Simulation summary

Cs2 S3 Te1 Y2 [P3m1, #156]
functional: PET-OMAD-S (machine-learned potential)
atomic volume: 29.9 Å3/atom

Mg1 N8 Si4 Zn3 [C2, #5]
functional: PET-OMat-S+D3(BJ) (machine-learned potential)
polycrystalline shear modulus in the Voigt-Reuss-Hill approximation: 113.3 GPa
E$_{VRH}$: 284.7 GPa
Γ-point frequency of the computational cell's topmost phonon branch: 917.5 cm-1
E$_{mix}$ (ref. ZnSiN$_2$ and MgSiN$_2$, both I-42d): -1.902 meV per atom
Voigt-Reuss-Hill Poisson ratio ν$_{VRH}$: 0.256
polycrystalline longitudinal sound velocity: 8.801 km/s

C8 Mo5 Nb2 Ta1 [Pm, #6]
functional: DFT (r2SCAN)
average distance from Ta to its 6 nearest neighbors: 2.242 Å
average distance from Mo to its 6 nearest neighbors: 2.212 Å

Co1 Rh5 W6 [P1, #1]
functional: DFT (PBEsol)
D(E) averaged from about 0.4 eV below to about 0.4 eV above E$_F$: 0.761 states/eV per atom

Au5In3 [Cmcm], Sn substituting for In (7-fold site), 1 in 12
functional: vdW-DF-C09
D(E) averaged from about 0.4 eV below to about 0.4 eV above E$_F$: 0.315 states/eV per atom

MgMn2O8 [P-3m1], sheet, 3 layers
functional: r2SCAN+rVV10
electron affinity (EA): 6.83 eV

In4GaPAs4 [Cm], neutral O interstitial, 30-atom cell
functional: DFT (PBEsol)
theoretical energy gap between occupied and unoccupied states: 0.057 eV

Ruddlesden-Popper dibarium stannate, Sn-site Rh, 1 in 5
functional: DFT (PBEsol)
total magnetic moment per cell: 1 Bohr magnetons
largest atomic spin magnetic moment: 0.512 Bohr magnetons

Al1 Co1 Cu1 Ta1 [F-43m, #216], Co-site Mn, 1 in 8
functional: PBEsol+SOC
remark: doubtful: the moment doesn't fit the electron count, so bands are partly filled on this k-mesh
total magnetic moment per cell: 1.395 Bohr magnetons
largest atomic spin magnetic moment: 0.445 Bohr magnetons
maximum absolute local orbital moment: 0.038 Bohr magnetons

Cr1 F5 K2 O1 [Cmcm, #63], F-site S (site 2 of 3), 5% S
functional: DFT (PBEsol)
remark: doubtful
theoretical largest energy gap near the Fermi level: 0.443 eV

Mg1 O4 Zn3 [I4/mmm, #139], neutral Mg monovacancy, 40-atom cell, from the pure elements
functional: TM
remark: doubtful: it includes the strain energy of another functional's geometry
formation energy: 6.99 eV

Ga3 In5 Se8 [Pm, #6], Se-site I (site 8 of 8), 1 in 16
functional: HSE06+D3(BJ)
remark: doubtful: it includes the strain energy of another functional's geometry
substitution energy: 1.25 eV

Ge3Bi12Si2Te19 [P31m], far pair
functional: rVV10
remark: doubtful: the reference from which the result counts may be unsound
pair interaction energy E$_{int}$ (negative values indicate attraction): -0.363 eV

Fe1 In12 Os3 [Amm2, #38]
functional: rSCAN
remark: doubtful: it includes the strain energy of another functional's geometry
E$_{mix}$ (ref. OsIn$_3$ and FeIn$_3$, both P42/mnm): 2.952 meV per atom

Mo4 Ta3 W1 [P4/mmm, #123], neutral Ta monovacancy (site 1 of 2), 32-atom cell
functional: DFT (r2SCAN)
average outward breathing displacement of the defect's nearest neighbours: -0.034 Å
max. displacement of host atoms: 0.036 Å

Ca8 Sb5 Te1 [I-4, #82], neutral Sb monovacancy (site 1 of 2), 28-atom cell, from the pure elements
functional: DFT (PBEsol)
formation energy: 1.58 eV

In3 Pd2 [P-3m1, #164]
functional: SCAN+rVV10
remark: doubtful: it includes the strain energy of another functional's geometry
enthalpy of formation: -0.55 eV atom⁻¹
experiment: formation enthalpy -276.2 kJ/mol (powder, 320 K, liquid-tin solution calorimetry)

barium trisulfide (BaS$_3$) [Aea2, #41], (100) facet, 13.7 Å film
functional: hybrid DFT (HSE06)
theoretical E$_g$^dir: 2.240 eV
experiment: BaS3 (P-421m): optical gap 2.6 eV (give or take 0.1, at room temperature, from a Tauc plot of transmittance, on a polycrystalline film)

Ba1 Cr1 F8 Sr2 [P-1, #2], neutral antisite Ba on the Sr sublattice, 36-atom cell
functional: DFT (PBEsol)
total magnetic moment per cell: 12 Bohr magnetons
largest atomic spin magnetic moment: 3.175 Bohr magnetons

CaIrO3-type NaCoF$_3$, F-site O (site 1 of 2), 1 in 18
functional: hybrid DFT (HSE06)
remark: doubtful: the run may have ended in a false, metastable or unconverged electronic or spin state
substitution energy: 2.74 eV

Mg1 Ni1 (10-10) [P6$_3$/mmc, #194], 4.3 Å film
functional: DFT-LDA
remark: doubtful: it includes the strain energy of another functional's geometry
γ$_{surf}$: 1.85 J/m²

In1 Ir2 Ti1 [I4/mmm, #139], Ti-site Hf, 20% Hf
functional: DFT (r2SCAN)
D(E) averaged from about 0.4 eV below to about 0.4 eV above E$_F$: 0.273 states/eV per atom

Pd3 Se1 [Cmcm, #63]
functional: DFT (PBEsol)
D(E) averaged from about 0.2 eV below to about 0.2 eV above E$_F$: 0.422 states/eV per atom

Ga1 Hf6 Sb2 [P-62m, #189], Sb-site Pb, 1 in 6
functional: optB88-vdW
D(E) averaged from about 0.4 eV below to about 0.4 eV above E$_F$: 0.413 states/eV per atom